Computed values

NbRuB3 in Cmcm, No. 63 was studied in DFT (PBEsol), where its ρ_calc equals 8.10 g cm⁻³ and its density of states at the Fermi energy equals 0.41 per eV per atom.

Within HSE06 hybrid DFT, LiAuTe in Cmcm, No. 63 is found to have a static dielectric constant of 10.

CdSiSe2S in C2/m, No. 12 was studied in r2SCAN with independent particles and HSE06's gap, where absorption reaches 1 per μm (remark: 0.39 eV above the gap), where its absorption onset (α = 1 μm⁻¹) equals 3.54 eV.

Within an optimally tuned hybrid (PBE-based, with a spin-orbit correction), α-TiNBr is found to have a calculated energy difference ΔEg between the smallest direct and fundamental band gaps using the optimally tuned (OT) hybrid of 0.00 eV.

KGaCr2O8 in C2/m was studied in r2SCAN meta-GGA, where its ρ_calc equals 3.19 g cm⁻³ and its cohesive energy equals 4.75 eV per atom.

Within r2SCAN+rVV10, Mo3Al2B10 in R-3m, No. 166 is found to have an enthalpy of formation of -0.2 eV per atom.

Within r2SCAN meta-GGA, Ba2LuBiO6 in R-3, No. 148 is found to have a ρ_calc of 8.09 g cm⁻³, an E_hull (compound itself excluded from the hull) of -98 meV per atom and a cohesive energy of 5.45 eV per atom.

Cd2P2Se6 in R-3, No. 148 was studied in r2SCAN, of the electrons alone, at long wavelengths, where its birefringence magnitude equals 0.520 and its refractive index n equals 2.638.

CaMgZr2N4 in R-3m, No. 166 was studied in DFT (PBEsol), where its ρ_calc equals 5.18 g cm⁻³.

MoMn2P12 in C2/c, No. 15 was studied in HSE06 hybrid DFT, where its calculated Eg (direct) equals 1.17 eV.

Ba2RhO4 in I4/mmm, No. 139 was studied in DFT (PBEsol), where its V/N equals 15 A^3/atom.

GaPO4 in Pnma, No. 62 was studied in r2SCAN meta-GGA, where its ε∞ equals 2.99, its lowest optic-mode frequency ω_opt,min equals 76 1/cm, its frequency of the highest optical mode at the Γ point (LO–TO splitting included) equals 1245 1/cm and its inverse effective dielectric constant (1/ε∞ − 1/ε_0) equals 0.220. In the lab, GaPO4 (P3121) shows an electronic permittivity of 2.57 (optical).

Within HSE06 hybrid DFT, CaGaSiN3 in Cm, No. 8 is found to have a calculated Eg (direct) of 4.82 eV and a ρ_calc of 4.14 g cm⁻³.

Within r2SCAN meta-GGA, Li6BaCu3 in P6/mmm, No. 191 is found to have an enthalpy of formation of 0.0 eV per atom.

Within r2SCAN meta-GGA, Ba2Mn2SbAsF2 in P4mm, No. 99 is found to have an enthalpy of formation of -2.1 eV per atom.

Within HSE06 hybrid DFT, Hg5Cl4 in C2/m, No. 12 is found to have a calculated VBM–CBM gap of 2.4 eV.

Within r2SCAN+rVV10, Ba(ClO2)2 in C2/m, No. 12 is found to have a calculated VBM–CBM gap of 3.2 eV.

cubic ScF3 was studied in r2SCAN, of the electrons alone, at long wavelengths, where its refractive index n equals 1.457 and its birefringence magnitude equals 0.000. Experimentally, it has a refractive index of 1.401 (at 589 nm).

Within r2SCAN meta-GGA, RaOs4Sb12 in Im-3, No. 204 is found to have a calculated VBM–CBM gap of 0.0 eV.

LaHO in F-43m, No. 216 was studied in r2SCAN meta-GGA, where its net spin moment equals 0.0 Bohr magnetons per atom.

K3SeBr in R3c, No. 161 was studied in r2SCAN+rVV10, where its ρ_calc equals 2.22 g cm⁻³ and its cohesive energy equals 2.87 eV per atom.

KYPt2As2 in P63/mmc was studied in anisotropic Eliashberg theory in PBEsol, where its Tc obtained by solving the anisotropic Eliashberg equations equals 6.1 K.

GaPN2 in Pc was studied in HSE06 hybrid DFT, where its E_hull (compound itself excluded from the hull) equals 105 meV per atom.

Within r2SCAN meta-GGA, Tl2PbSb in P4/nmm, No. 129 is found to have an enthalpy of formation of 0.0 eV per atom.

Within r2SCAN meta-GGA, Li2MgHg in Fm-3m, No. 225 is found to have an enthalpy of formation of -0.3 eV per atom.

Within r2SCAN+rVV10, HfBCl in R3m, No. 160 is found to have an enthalpy of formation of -1.5 eV per atom.

Within r2SCAN+rVV10, TlVO3 in Pbcm, No. 57 is found to have a net spin moment of 0.0 Bohr magnetons per atom.

TiWO2(PO4)2 in P4/n, No. 85 was studied in r2SCAN+rVV10, where its enthalpy of formation equals -2.6 eV per atom.

Within r2SCAN meta-GGA, LiMgGa in Cmcm, No. 63 is found to have a V/N of 17 A^3/atom.

LiNbO3-type MgTiO3 in R3c, No. 161 was studied in HSE06 hybrid DFT, where its calculated Eg (direct) equals 5.32 eV. In the lab, MgTiO3 (geikielite, R-3) shows a band gap of 3.7 eV.

NaBiF4 in P4/mmm was studied in r2SCAN meta-GGA, where its net spin moment equals 0.0 Bohr magnetons per atom.

AlSi3As in Cc was studied in HSE06 hybrid DFT, where its enthalpy of formation equals 0.0 eV per atom.